Computed values

hexagonal BaZrSe3, pressurized to 2 GPa by PBE -> lattice constant a 7.114 Å, lattice constant c 6.324 Å, density 5.577 g/cm³, mean distance to the nearest neighbour 2.857 Å, shortest distance from Ba to its first shell of neighbours 3.559 Å, longest distance from Ba to its first shell of neighbours 3.710 Å
Bi4SeTe5, two-dimensional structure, uniaxially strained by -1% along a shortest lattice vector by PBE -> lattice constant a 4.335 Å, lattice constant b 7.606 Å, mean distance to the nearest neighbour 3.050 Å, height between the outermost atoms 7.668 Å, shortest distance from Se to its first shell of neighbours 2.876 Å, longest distance from Se to its first shell of neighbours 2.907 Å
CoRuNi2Ge4 (space group Pm), -1.2% [010] uniaxial strain by PBEsol -> lattice constant a 5.582 Å, lattice constant b 3.136 Å, lattice constant c 6.100 Å, density 8.834 g/cm³, mean distance to the nearest neighbour 2.357 Å, shortest distance from Co to its first shell of neighbours 2.357 Å
CoCuSn2 (space group P-3m1) by PBEsol -> lattice constant a 3.974 Å, lattice constant c 5.043 Å, density 8.666 g/cm³, mean distance to the nearest neighbour 2.545 Å, shortest distance from Cu to its first shell of neighbours 2.522 Å, longest distance from Cu to its first shell of neighbours 2.670 Å
ε-ZrH2 (space group I4/mmm) by PBEsol -> lattice constant a 3.513 Å, lattice constant c 4.342 Å, density 5.778 g/cm³, mean distance to the nearest neighbour 2.065 Å; vs experiment: a = 3.527, c = 4.476 Å (body-centred tetragonal, X-ray diffraction), density = 5.6 g/cm³ (298 K)
BaSrTa2O6 (space group P4/mmm) by PBEsol -> lattice constant a 4.053 Å, lattice constant c 8.102 Å, density 8.518 g/cm³, mean distance to the nearest neighbour 2.185 Å
Hf4Sn2SiGeO16 (space group Pmmm), +1% [010] uniaxial strain by PBE -> lattice constant a 6.240 Å, lattice constant b 6.773 Å, lattice constant c 6.740 Å, density 7.625 g/cm³, mean distance to the nearest neighbour 1.969 Å, shortest distance from Si to its first shell of neighbours 1.841 Å
FeCoNi2B2 (space group Fmm2), +2.4% [010] uniaxial strain by PBEsol -> lattice constant a 4.121 Å, lattice constant b 7.207 Å, lattice constant c 6.938 Å, density 8.180 g/cm³, mean distance to the nearest neighbour 2.106 Å, shortest distance from Co to its first shell of neighbours 2.149 Å
SnSSe (space group Cc), -1.6% [010] uniaxial strain by r2SCAN -> lattice constant a 8.419 Å, lattice constant b 8.395 Å, lattice constant c 6.583 Å, density 4.178 g/cm³, mean distance to the nearest neighbour 2.458 Å, shortest distance from Se to its first shell of neighbours 2.539 Å
Mg4SSe3 (space group Pm) by PBEsol -> lattice constant a 6.688 Å, lattice constant b 4.168 Å, lattice constant c 7.226 Å, density 3.018 g/cm³, mean distance to the nearest neighbour 2.509 Å
TiSnN2 (space group R-3m), at 7.5 GPa by r2SCAN -> lattice constant a 3.061 Å, lattice constant c 17.40 Å, density 6.863 g/cm³, mean distance to the nearest neighbour 2.194 Å, mean distance from the Ti site to its 6 nearest neighbours 2.086 Å
EuNd2S4 (space group I-42d) by PBE+U -> lattice constant a 8.673 Å, lattice constant c 8.652 Å
monoclinic AlNbO4, (001) plane strained biaxially by -1.5% by PBE -> lattice constant a 12.07 Å, lattice constant b 3.736 Å, lattice constant c 6.595 Å, density 4.308 g/cm³, mean distance to the nearest neighbour 1.855 Å, shortest distance from Al to its first shell of neighbours 1.837 Å; vs experiment: AlNbO4 (C2/m): a = 12.156, b = 3.735, c = 6.489 Å (X-ray powder diffraction, on the paper's own axes)
WN (space group P63/mmc) by PBEsol -> lattice constant a 2.826 Å, lattice constant c 5.764 Å, density 16.48 g/cm³, mean distance to the nearest neighbour 2.177 Å; vs experiment: WN (hexagonal, P-6m2): density = 15940 kg/m³
Ga5P2As3 (space group R3m), +0.75% [11-20] uniaxial strain by PBEsol -> lattice constant a 3.939 Å, lattice constant c 48.19 Å, density 4.864 g/cm³, mean distance to the nearest neighbour 2.392 Å, shortest distance from Ga to its first shell of neighbours 2.356 Å, longest distance from Ga to its first shell of neighbours 2.451 Å
CsTiCl3 (space group P6_3/mmc), (0001) plane strained biaxially by -0.5% by PBE -> lattice constant a 7.603 Å, lattice constant c 5.667 Å, density 3.361 g/cm³, mean distance to the nearest neighbour 2.747 Å, shortest distance from Cs to its first shell of neighbours 3.652 Å, longest distance from Cs to its first shell of neighbours 3.803 Å
Mg2CdHgTe4 (space group Cm) by PBEsol -> lattice constant a 15.20 Å, lattice constant b 4.595 Å, lattice constant c 7.899 Å, density 5.335 g/cm³, mean distance to the nearest neighbour 2.793 Å, β of the conventional cell 100.2 °
NiWO4 (space group P2/c), -1.2% uniaxial strain along [001] by r2SCAN -> lattice constant a 4.605 Å, lattice constant b 5.683 Å, lattice constant c 4.860 Å, density 8.004 g/cm³, mean distance to the nearest neighbour 1.879 Å, shortest distance from O to its first shell of neighbours 1.811 Å; vs experiment: NiWO4 (monoclinic wolframite, P2/c): a = 4.599, c = 4.907 Å (diffraction, on the paper's own axes)
diopside (CaMgSi2O6) by r2SCAN -> lattice constant a 9.757 Å, lattice constant b 8.906 Å, lattice constant c 5.257 Å, density 3.273 g/cm³, mean distance to the nearest neighbour 1.731 Å, β of the conventional cell 105.9 °; vs experiment: a = 9.743, b = 8.923, c = 5.251 Å (on the paper's own axes), density = 3.29 g/cm³ (diopside, single crystal)
WMo7 (space group P2/m), (100) plane strained biaxially by -1.2% by LDA -> lattice constant a 2.737 Å, lattice constant b 8.720 Å, lattice constant c 5.113 Å, density 11.82 g/cm³, mean distance to the nearest neighbour 2.673 Å, shortest distance from W to its first shell of neighbours 2.680 Å
L12 Fe3Pt (space group Pm-3m) by PBE -> lattice constant a 3.736 Å, density 11.55 g/cm³, mean distance to the nearest neighbour 2.642 Å; vs experiment: a = 3.72 Å
TaVH (space group Cm), +1% biaxial strain in the (001) plane by PBEsol -> lattice constant a 4.648 Å, lattice constant b 3.254 Å, lattice constant c 4.410 Å, density 11.60 g/cm³, mean distance to the nearest neighbour 1.833 Å, shortest distance from H to its first shell of neighbours 1.769 Å
KNaLi2Se2 (space group P4mm) by PBE -> lattice constant a 4.369 Å, lattice constant c 7.196 Å, density 2.828 g/cm³, mean distance to the nearest neighbour 2.809 Å, shortest distance from Na to its first shell of neighbours 3.194 Å, longest distance from Na to its first shell of neighbours 3.880 Å
In4PAs3 (space group P3m1) by PBE -> lattice constant a 4.328 Å, lattice constant c 14.22 Å, density 5.147 g/cm³, mean distance to the nearest neighbour 2.642 Å
TiSi3C4 (space group P3m1) by LDA -> lattice constant a 3.120 Å, lattice constant c 10.25 Å, density 3.462 g/cm³, mean distance to the nearest neighbour 1.892 Å
Ga2AlInO6 (space group R3), (0001) plane strained biaxially by -1% by PBE -> lattice constant a 5.092 Å, lattice constant c 13.75 Å, density 6.087 g/cm³, mean distance to the nearest neighbour 1.943 Å, shortest distance from Ga to its first shell of neighbours 1.939 Å, longest distance from Ga to its first shell of neighbours 2.114 Å
Sr3LaCr2O8 (space group Amm2) by PBE+U -> lattice constant a 5.457 Å, lattice constant b 5.480 Å, lattice constant c 12.68 Å
PdNi3Ag2Sn2 (space group Pm) by PBE -> lattice constant a 4.687 Å, lattice constant b 4.478 Å, lattice constant c 5.947 Å, density 9.789 g/cm³, mean distance to the nearest neighbour 2.680 Å, β of the conventional cell 90.39 °
SnSi5Ge6 (space group C2), (010) plane strained biaxially by -2% by PBEsol -> lattice constant a 12.33 Å, lattice constant b 5.712 Å, lattice constant c 7.812 Å, density 4.423 g/cm³, mean distance to the nearest neighbour 2.393 Å, shortest distance from Si to its first shell of neighbours 2.372 Å
GaAlAs2 (space group P3m1) by PBEsol -> lattice constant a 4.000 Å, lattice constant c 6.584 Å, density 4.488 g/cm³, mean distance to the nearest neighbour 2.453 Å
L10 PtPd, (001) plane strained biaxially by +0.75% by PBE -> lattice constant a 2.814 Å, lattice constant c 3.903 Å, density 16.19 g/cm³, mean distance to the nearest neighbour 2.787 Å, shortest distance from Pt to its first shell of neighbours 2.787 Å, longest distance from Pt to its first shell of neighbours 2.814 Å
Co2NiSi6 (space group I4/mmm) by PBE -> lattice constant a 3.808 Å, lattice constant c 16.15 Å, density 4.893 g/cm³, mean distance to the nearest neighbour 2.318 Å, shortest distance from Co to its first shell of neighbours 2.306 Å, longest distance from Co to its first shell of neighbours 2.339 Å